formula & space group & case & method & remark & result & experiment \\
\hline
ordered AlP0.2Sb0.8 & R3m & - & r2SCAN & - & density ρ 3.933 g/cc; mean NN distance 2.578 Å; a 4.270 Å; length of lattice vector c 52.39 Å; average distance from the Al site to its 4 nearest neighbors 2.618 Å & - \\
PdCu4Bi & F-43m & - & SCAN & - & DOS near EF (about ±0.2 eV) 0.381 states/eV per atom & - \\
ordered Na0.5Cs0.5CaCl3 & R3 & - & r2SCAN & - & lowest zone-center optical phonon frequency (negative if imaginary) 38.02 cm^-1; mean high-frequency relative permittivity 2.562; zero-frequency electronic refractive index (directional average) 1.601; birefringence (ne − no) -0.005 & - \\
InSnSb & F-43m & - & r2SCAN & - & lowest zone-center optical phonon frequency (negative if imaginary) 57.76 cm^-1 & - \\
ZrSi3C4 & R3m & - & rev-vdW-DF2 & - & directionally averaged hole effective mass (harmonic mean) 0.706 m0 & - \\
ordered Mg0.25Zn0.75Se0.75Te0.25 & P3m1 & - & PBEsol & - & Debye characteristic temperature from elastic data 242.7 K & - \\
chalcopyrite MgSiN2 & - & - & PBEsol & without LO-TO splitting & top zone-centre optical mode 866 cm^-1 & MgSiN2 (wurtzite-derived orthorhombic, Pna21): highest zone-centre phonon 1026 cm⁻¹ (powder, Raman) \\
Cs3PO2S2 & Imm2 & - & PET-OMat-S (machine-learned potential) & - & lowest zone-center optical phonon frequency (negative if imaginary) -31.91 cm^-1 & - \\
ZnHOF & Cm & - & PBEsol & - & highest Γ-point phonon frequency of the simulation cell 3153 cm^-1 & - \\
PrYO2 & R-3m & - & PBEsol & - & density ρ 5.715 g/cc; mean NN distance 2.215 Å; a 3.701 Å; length of lattice vector c 19.24 Å; average distance from the Pr site to its 6 nearest neighbors 2.379 Å & - \\
Li3Tl & Fm-3m & +1% biaxial strain in (111), no Poisson relaxation & HSE06 & - & calculated band gap 0.0 eV & - \\
Ba10SrLa & I4/mmm & - & MACE-MPA-0 (machine-learned potential) & - & mean atomic volume 58 A^3/atom & - \\